Calculations on neutral Fe_i in CdI2-type FeI2 (supercell size: 24 atoms) with optB88-vdW yield an average DOS within approximately ±0.4 eV of the Fermi level of 0.942 states/eV per atom, a spin polarization near the Fermi level of -30.09 %, a net spin magnetization integrated over the cell of 5.355 μB and a maximum spin magnetic moment on a single atom of 3.348 μB.

With DFT (r2SCAN), we obtain for a film, in (101) orientation, of TiH2 (around 8 angstroms thick, outermost hydrogen swapped out for chlorine) a computed bandgap energy of 0.00 eV.

With GFN1-xTB (tight binding), we obtain for neutral V_Si (site 2 of 3) in monoclinic SiC (space group C2) (supercell size: 30 atoms) an average DOS within approximately ±0.4 eV of the Fermi level of 0.105 states/eV per atom.

Calculations on a neutral Sc-on-Hf antisite (site 2 of 3) in ScHf3Al12 (space group P4mm) (32-atom cell) with DFT-PBE yield a mean outward relaxation of the nearest neighbours around the defect of 0.001 Å and a maximum host-atom displacement Δr_max of 0.045 Å.

Calculations on As_Se in chalcopyrite AgGaSe2 (site fraction 1/16) with SevenNet-0 (machine-learned potential) yield a substitution energy E_sub of 0.86 eV.

With DFT (r2SCAN), we obtain for neutral Zr_Hf in trigonal Hf2ZrCN2 (space group P-3m1) (24-atom supercell, elemental reference states) a defect formation enthalpy ΔH_f of 0.15 eV.

With LAK, we obtain for monoclinic Ru2CoCuAl2 (space group P2/m) an average DOS within approximately ±0.4 eV of the Fermi level of 0.605 states/eV per atom, a spin polarization near the Fermi level of -26.32 % and a maximum spin magnetic moment on a single atom of 1.861 μB.

Calculations on a (11-20)-oriented surface of hexagonal LaRu3SiSb (space group P-6m2) (thickness t = 5.7 Å) with DFT-PBE yield an average DOS within approximately ±0.2 eV of the Fermi level of 1.110 states/eV per atom.

With DFT (r2SCAN), we obtain for Ga_Zn in tetragonal Ag2ZnO4 (space group I41/amd) (site fraction 1/4) (remark: doubtful) a net spin magnetization integrated over the cell of 0.477 μB and a maximum spin magnetic moment on a single atom of 0.029 μB.

With DFT-PBE, we obtain for monoclinic ZrWO4 (space group Pc) a density of 8.338 g cm⁻³, an average distance from each atom to its closest neighbor of 2.056 Å, a unit-cell edge length a of 5.085 Å, a b-axis lattice constant of 5.066 Å, a c-axis length of 5.367 Å and a conventional unit cell angle β of 102.4 degrees.

With MACE-MPA-0 (machine-learned potential), we obtain for Ba_La in tetragonal LaIrSi3 (space group I4mm) (site fraction 1/5) a substitution energy E_sub of 1.77 eV.

With PBE0@PBE, we obtain for a free-standing 2D crystal of monoclinic Mg2SnBr6 (space group C2/m) (2 layers thick) a computed bandgap energy of 4.23 eV.

Calculations on monoclinic ordered PdTe0.5Se1.5 (space group P21) with MACE-MPA-0 (machine-learned potential) yield a shear modulus (VRH average) of 22.02 GPa, a Young's modulus E in the Hill approximation of 59.09 GPa, a highest Gamma-point phonon wavenumber of the calculated cell of 163.5 cm⁻¹, a PdSe2–PdTe2 mixing energy (Pa-3 endmembers as reference) of 2.056 meV/atom, a polycrystalline Poisson's ratio ν (Hill average) of 0.342 and a longitudinal wave velocity of the polycrystalline aggregate of 3.519 km/s.

With DFT-PBEsol, we obtain for monoclinic Sc7Cl10 (space group C2/m) an average DOS within approximately ±0.4 eV of the Fermi level of 0.562 states/eV per atom.

With DFT-PBEsol, we obtain for the (10-10) surface of hexagonal-diamond Ge (space group P63/mmc) (17.3 Å film, hydrogen-capped) an EA of 3.82 eV.

Calculations on a (11-20)-oriented surface of rhombohedral LiMoC2 (space group R-3m) (thickness t = 6.1 Å) with DFT (r2SCAN) yield an average DOS within approximately ±0.2 eV of the Fermi level of 0.190 states/eV per atom.

Calculations on neutral V_C (next to 6 Ta) in trigonal TiTaAlC (space group P-3m1) (supercell size: 32 atoms) with DFT-PBEsol yield an average DOS within approximately ±0.4 eV of the Fermi level of 0.415 states/eV per atom.

With DFT-PBE, we obtain for LaYTa2O8 (space group P2) a unit-cell edge length a of 5.242 Å, a b-axis lattice constant of 5.671 Å, a c-axis length of 5.427 Å, a density of 7.437 g cm⁻³, an average distance from each atom to its closest neighbor of 2.005 Å and a conventional unit cell angle β of 96.59 degrees.

With GLLB-SC, we obtain for monoclinic ordered Hf0.5Zr0.5S2 (space group C2/m) a computed lowest direct band-gap energy E_dir of 1.684 eV.

Calculations on defect chalcopyrite ZnAl2Se4 with DFT-PBEsol yield an enthalpy of formation of -0.80 eV atom⁻¹.

Calculations on a free-standing 2D crystal of tetragonal LiO4I (space group I41/a) (5 layers thick) with PBEsol+D3 (remark: doubtful) yield a hole effective mass (harmonic mean over directions) of 5.744 m₀.

Calculations on neutral Bi_i in Laves phase CsBi2 (supercell size: 24 atoms) with r2SCAN+D3(BJ) (remark: doubtful) yield an average DOS within approximately ±0.4 eV of the Fermi level of 0.421 states/eV per atom.

Calculations on Mn_Li in tetragonal LiH2N (space group P42/ncm) (dopant: Mn, 25%) with r2SCAN+rVV10 (remark: doubtful: the moment doesn't fit the electron count, so bands are partly filled on this k-mesh) yield a net spin magnetization integrated over the cell of 4.391 μB and a maximum spin magnetic moment on a single atom of 3.950 μB.

Calculations on hexagonal Mn3Sn (space group P63/mmc) with DFT-PBE yield an enthalpy of formation of 0.11 eV atom⁻¹.

With DFT-PBE, we obtain for a (0001)-oriented surface of trigonal K2O (space group P-3) (thickness t = 18.1 Å) an average distance from each atom to its closest neighbor of 2.623 Å, a film thickness (nucleus to nucleus) of 16.28 Å and a shortest interatomic distance of 2.560 Å.

Calculations on a free-standing 2D crystal of monoclinic ordered In0.75Ga0.25Se (space group Pm) (number of layers: 1) with PET-OMat-S+D3(BJ) (machine-learned potential) yield a cleaving energy of 0.31 J m⁻².

With PBE+D3(BJ), we obtain for the (10-10) surface of wurtzite ZnTe (space group P63mc) (3.7 Å film) a computed lowest direct band-gap energy E_dir of 2.641 eV. When ZnTe (P63mc) is measured, the band gap is 2.3 eV (nanostructure, micro-photoluminescence of single nanowires at room temperature).

With DFT-PBE, we obtain for cubic BaZrO3 (space group Pm-3m) an atomic volume of 15.2 Å^3/atom. Measurements on it find a volume of 14.73 Å³/atom (diffraction).

With DFT-PBE, we obtain for orthorhombic CoAuGe2 (space group Pmn21) a unit-cell edge length a of 3.641 Å, a b-axis lattice constant of 5.736 Å, a c-axis length of 6.147 Å, a density of 10.38 g cm⁻³, an average distance from each atom to its closest neighbor of 2.448 Å and a shortest interatomic distance of 2.416 Å.

Calculations on the (001) surface of Ti3Sn (space group Cmcm) (4.7 Å film) with DFT-PBEsol yield a surface energy σ of 1.71 J m⁻².

With PBE+D3(BJ), we obtain for trigonal Ti3SnS8 (space group P-3m1) a unit-cell edge length a of 6.939 Å and a c-axis length of 5.557 Å.

With DFT (LDA), we obtain for a (100)-oriented surface of tetragonal ordered Ga0.5Al0.5N (space group P-4m2) (thickness t = 14.1 Å) (remark: doubtful: it includes the strain energy of another functional's geometry) a surface energy σ of 2.33 J m⁻².